PBE+D4 gives a (001) slab of AsCuS (~11 Å thick, outermost As replaced by Ag) (remark: doubtful) a density of electronic states g(E) within roughly 0.2 eV on either side of the Fermi level of 0.087 states/eV per atom. GGA-PBE predicts that the As2Au2Sr (100) surface [P4/nmm] (9.0 Å slab) has a density of electronic states g(E) within roughly 0.2 eV on either side of the Fermi level of 0.411 states/eV per atom. GGA-PBEsol predicts that C2Zr3 [R-3c] has a density of electronic states g(E) within roughly 0.4 eV on either side of the Fermi level of 0.603 states/eV per atom. GGA-PBEsol predicts that Bi3Co4SbZr4 [P-43m] has a CBM effective mass of 1.61 m_e. GGA-PBE gives the ordered In0.5Ga0.5As0.5Sb0.5 (11-20) surface [R3m] (6.6 Å slab) a mean NN distance of 2.612 Å, a vertical distance between the film's topmost and bottommost nuclei of 5.250 Å and a minimum nearest-neighbour distance of 2.509 Å. HSE06@PBE gives the IrSbTe (010) surface [Pca21] (12.8 Å slab) a calculated Eg (direct) of 1.067 eV. LDA gives the Fe3Ni2 (0001) surface [R-3m] (12.3 Å slab) a density of electronic states g(E) within roughly 0.2 eV on either side of the Fermi level of 1.402 states/eV per atom, an electron spin polarization in an energy window around EF of -76.75 % and a maximum site-projected spin moment of 3.106 Bohr magnetons. GGA-PBE gives Cd incorporated on the Na sublattice (Cd_{Na}) (site 2 of 3) in AgCl2Na [P3m1] (16.7% Cd substitution) (remark: doubtful) a M_tot per cell of 0.222 Bohr magnetons and a maximum site-projected spin moment of 0.052 Bohr magnetons. GGA-PBEsol predicts that the Pb6S5Se (100) surface [C2/m] (18.9 Å slab) has a vacuum work function of 4.21 eV. As measured, In0.5Al0.5N (alloy, wurtzite, P63mc) has an optical gap of 2.56 eV (film, sputtered on sapphire, degenerate n-type 10^20-10^21 cm-3, Burstein-Moss shifted). HSE06@PBE gives the ordered In0.5Al0.5N (11-20) surface [R3m] (9.9 Å slab) a calculated band-gap energy of 1.92 eV. Experiment gives Ga0.5In0.5N (alloy, wurtzite, P63mc) a band gap of 1.75 eV (film, 295 K, optical absorption). PBE+D3 predicts that ordered Ga0.5In0.5N [R-3m] has a calculated Eg (direct) of 0.537 eV. r²SCAN gives C4HfNb3 [R-3m] a density of electronic states g(E) within roughly 0.4 eV on either side of the Fermi level of 0.304 states/eV per atom. GGA-PBEsol gives a (001) slab of Cu4Pt (≈13-Å-thick layer, film plane {110} in the underlying cubic frame, outermost Cu exchanged for Au) a calculated band-gap energy of 0.00 eV. PET-OMAD-S (machine-learned potential) gives a neutral Mo vacancy in W3Mo [Cmmm] (36-atom cell, W-rich) a ΔEf of 3.36 eV. In experiments on CdGeAs2 (I-42d), the formation enthalpy is -64.8 kJ/mol. LDA gives chalcopyrite CdGeAs2 [I-42d] (remark: doubtful: it includes the strain energy of another functional's geometry) a ΔHf of -0.04 eV atom⁻¹. GGA-PBE predicts that the WC-type niobium nitride (11-20) surface (4.4 Å slab) has a density of electronic states g(E) within roughly 0.2 eV on either side of the Fermi level of 0.942 states/eV per atom. PET-OMat-S (machine-learned potential) predicts that ordered Sn0.75Ge0.25Te0.5Se0.5 [Cm] has a polycrystalline shear modulus in the Voigt-Reuss-Hill approximation of 14.02 GPa, a Hill Young's modulus EH of 35.61 GPa, a max. Γ phonon freq. (computed cell) of 169.8 cm-1, a mixing energy relative to Sn3GeTe4 and Sn3GeSe4 in the R3m structure of 9.571 meV per atom, a Poisson's ratio (Voigt–Reuss–Hill average) of 0.270 and an isotropic aggregate VP of 2.782 km/s. GGA-PBE predicts that a (001) slab of MnO4Sr2 (~12 Å thick, outermost Sr replaced by Ba) has a mean NN distance of 2.130 Å, a thickness between the outermost atoms of 10.23 Å and a nearest-neighbor distance between a substituted site and the rest of the film of 2.713 Å. PET-OMAD-S+D3(BJ) (machine-learned potential) predicts that Cu3S3SeTa [R3m] has a V/N of 19.2 Å3/atom. GGA-PBEsol gives a neutral vacancy on the Al sublattice (V_{Al}) in rhombohedral lanthanum aluminate [R-3c] (40-atom simulation cell) a M_tot per cell of 2.999 Bohr magnetons and a maximum site-projected spin moment of 0.203 Bohr magnetons. LDA gives the NPTi2 (11-20) surface [R-3m] (7.9 Å slab) a vacuum work function of 4.31 eV. GGA-PBEsol gives Si incorporated on the Ga sublattice (Si_{Ga}) in ordered In0.5Ga0.25Al0.25As [R3m] (site fraction 1/4) an energy of substitution of 1.15 eV. r2SCAN+D3(BJ) predicts that a nanosheet of O4Sn3Zn [Pmm2] (number of layers: 1) (remark: doubtful) has an electron affinity χ of 2.23 eV. GGA-PBEsol gives a (10-10) film of NaHg2 (about 14 Å thick, with In for the outermost Hg) a density of electronic states g(E) within roughly 0.2 eV on either side of the Fermi level of 0.471 states/eV per atom.